Calculations on a neutral Ta vacancy in TaNbN (space group P4/nmm) (24-atom cell, from the pure elements) with GGA-PBE yield a formation enthalpy of 2.00 eV.
Calculations on WC-type niobium nitride (space group P-6m2, no. 187) with DFT-LDA yield an a of 2.919 Å, a lattice parameter c of 2.840 Å, a density of 8.471 g/cm^3, an average distance from each atom to its closest neighbor of 2.204 Å and a minimum atomic pair distance r_min of 2.204 Å. In the lab, it shows a = 2.95 Å (WC type, Nb-rich limit of homogeneity range). In the lab, NbN (NaCl type, Fm-3m) shows a density of 8.4 g/cm³.
Calculations on GeO₈Sn₃ (space group I-42m, no. 121) with MACE-MPA-0 (machine-learned potential) yield a formation energy of -1.68 eV atom⁻¹.
With GGA-PBE, we obtain for the (11-20) surface of Hg5SSe2Te2 (space group R3m) (4.5 Å film) an E_vac − E_VBM of 5.30 eV.
With PET-MAD-S 1.6 (machine-learned potential), we obtain for Al₆As₃P₂Sb (space group P31m, no. 157) a modulus of rigidity (Hill average) of 39.88 GPa, a modulus of elasticity (Hill average) of 100.2 GPa, a max. Γ phonon freq. (computed cell) of 417.2 cm-1, an energy relative to the composition-weighted average of Al₂PAs and Al₂SbAs in their P3m1 forms of 1.856 meV per atom, a Poisson's ratio from the Hill-averaged bulk and shear moduli of 0.256 and an empirical-model Hv of 6.021 GPa.
Calculations on Al₄As₃P (space group P6₃mc, no. 186) with GGA-PBEsol yield a formation energy of -0.46 eV atom⁻¹.
Calculations on the (110) surface of chalcopyrite CuInSe2 (space group I-42d) (10.2 Å film) with GGA-PBEsol yield an E_vac − E_VBM of 5.01 eV. Experimentally, CuInSe2 (I-42d) has an ionisation energy of 5.65 eV (single crystal, (011) face, photoelectron spectroscopy).
With r2SCAN meta-GGA, we obtain for Mn3MgC (space group Pm-3m) a magnetic moment of 1.98 μB per atom.
Calculations on FePdSi₂ (space group P2₁, no. 4) with MACE-MPA-0 (machine-learned potential) yield a lowest ω_opt(Γ) (< 0 if imaginary) of 91.36 cm-1.
With GGA-PBE, we obtain for a (111)-oriented film of copper (Cu) (about 8 Å thick, with palladium in place of the outermost copper) a D(E) averaged from about 0.2 eV below to about 0.2 eV above E_F of 0.435 states/eV per atom.
Calculations on a neutral Sn vacancy (site 3 of 3) in Sn3Si7 (space group Cm) (30-atom cell, Sn-rich) with optB86b-vdW (remark: doubtful: it includes the strain energy of another functional's geometry) yield a formation enthalpy of 2.15 eV.
With GGA-PBEsol, we obtain for NiPtSi₂ (space group P4mm, no. 99) a D(E) averaged from about 0.2 eV below to about 0.2 eV above E_F of 0.254 states/eV per atom and a mean Fermi speed of 5.727 10⁵ m/s.